Formula  Symmetry  Theory  Atomic volume [Å³ per atom]  observed
gamma-CuBr  F-43m  DFT-LDA  20.8  volume = 23.09 Å³/atom (diffraction)
NaAgGeO3  Pmm2  MACE-MPA-0 (machine-learned potential)  14.9  -